When Al2PAs(11-20) (space group R3m, No. 160) (4.0 Å thin film) is calculated with DFT (PBE), the ionization potential is 5.84 eV.
We ran DFT (PBE) on Ga7Te10 (space group R32) and found that its lattice constant a is 14.71 Å and its lattice constant c is 18.16 Å. In experiments on it, a = 14.323, c = 17.855 Å (diffraction).
When Ga2AsP(010) (space group Cm, No. 8) (5.9 Å thin film) is calculated with rSCAN, the electron affinity is 4.59 eV.
We ran r2SCAN meta-GGA on cubic TaC(001) (4.5 Å thin film) and found that its mean distance to the nearest neighbour is 2.142 Å, its distance between the film's outermost nuclei is 2.265 Å and its shortest distance between two atoms is 2.142 Å.